Computed values

MgZnTeSe [R3m]; Boltzmann equation in r2SCAN; fraction of the phonon thermal conductivity carried by interband tunneling at room temperature (r2SCAN BTE) 0.44 %; highest-to-lowest directional ratio of lattice thermal conductivity κ<sub>l</sub> at room temperature obtained by solving the BTE with r2SCAN force constants 1.33; lattice contribution to the thermal conductivity along the least conducting axis at room temperature, calculated by solving the BTE with the r²SCAN functional 11.43 W/m-K; r2SCAN Boltzmann-equation mean phonon linewidth relative to frequency at room temperature 0.80 %; r²SCAN-calculated mean κ<sub>ph</sub> at room temperature 14.0 W/m-K
diamond (C); a calculation of effective masses (r2SCAN on HSE06's structure, without spin-orbit coupling); energy of the lowest opposite-spin conduction state above the conduction band minimum 0.00 eV; vertical energy gap from the conduction band edge to the next band up 3.05 eV; minimum VB1–VB2 splitting over states near the VBM 0.00 eV; lowest hole effective mass in any crystal direction 0.42 m_e; highest hole effective mass in any crystal direction 0.42 m_e; energy separation between the VBM and the opposite-spin valence band edge 0.00 eV; vs measured: hole mass = 1.1 m_e (diamond, single crystal, effective mass from Hall data, natural p-type, Hall measurements)
rhombohedral InGeTe<sub>3</sub> [R-3, no. 148]; GGA-PBEsol; magnetization M 0.00 μB/atom
monoclinic Mg<sub>2</sub>Ge<sub>2</sub>As<sub>3</sub>P [C2, no. 5]; HSE06 hybrid DFT; cell volume per atom 24.0 A^3/atom
niningerite (MgS); AMSET without the carriers' screening of phonons (r2SCAN's bands fitted to HSE06's, with spin-orbit coupling); relative contribution of polar optical phonons to hole scattering in the pure crystal at 900 K 94 %; p-type power factor anisotropy at 900 K (AMSET, best-axis peak over worst-axis value at the same doping) 1.0; AMSET best-axis power factor S²σ at optimal hole doping at 900 K 13.8 μW/(cm K²); electrical conductivity σ computed with AMSET for 10¹⁹ cm⁻³ hole doping at 900 K 4 S/cm; hole drift mobility μ computed using AMSET at a carrier density of 10¹⁹ cm⁻³ and 900 K 2 cm² V⁻¹ s⁻¹
trigonal ZrTe<sub>2</sub> [P-3m1, no. 164]; vdW-DF3-opt2; theoretical density 6.49 g/cm3; energy relative to competing phases -50 meV atom⁻¹; electronic density of states at the Fermi level N(E<sub>F</sub>) 0.34 per eV per atom; vs measured: density = 6.38 g/cm³
tetragonal Ba<sub>2</sub>Zn<sub>3</sub>As<sub>2</sub>O<sub>2</sub> [I4/mmm, no. 139]; r2SCAN meta-GGA; formation enthalpy -1.47 eV atom⁻¹
rutile GeO<sub>2</sub>; r2SCAN, without spin-orbit coupling, over all directions; m<sub>e</sub>* 0.27 m_e
tetragonal Ga<sub>4</sub>SiSb<sub>2</sub>Te [I-42m, no. 121]; Boltzmann equation in r2SCAN+rVV10; fraction of the phonon thermal conductivity carried by interband tunneling at room temperature (r2SCAN BTE) 0.53 %; highest-to-lowest directional ratio of lattice thermal conductivity κ<sub>l</sub> at room temperature obtained by solving the BTE with r2SCAN force constants 1.17; lattice contribution to the thermal conductivity along the least conducting axis at room temperature, calculated by solving the BTE with the r²SCAN functional 11.93 W/m-K; r2SCAN Boltzmann-equation mean phonon linewidth relative to frequency at room temperature 0.63 %; direction-averaged lattice contribution to the thermal conductivity at room temperature from Boltzmann transport theory at the r2SCAN level 13.27 W/m-K
(10-11) trigonal CaZn<sub>2</sub>P<sub>2</sub> surface [P-3m1, no. 164]; r2SCAN+rVV10; VBM depth below vacuum 4.03 eV; vs measured: CaZn2P2 (P-3m1): ionisation energy = 5 eV (powder, photoelectron yield spectroscopy)
orthorhombic Sr<sub>2</sub>MgAs<sub>2</sub> [Ibam, no. 72]; r2SCAN+rVV10; formation enthalpy -1.25 eV atom⁻¹
MnP-type MoAs [Pnma]; r2SCAN meta-GGA; theoretical density 8.70 g/cm3; energy relative to competing phases 44 meV atom⁻¹; electronic density of states at the Fermi level N(E<sub>F</sub>) 0.52 per eV per atom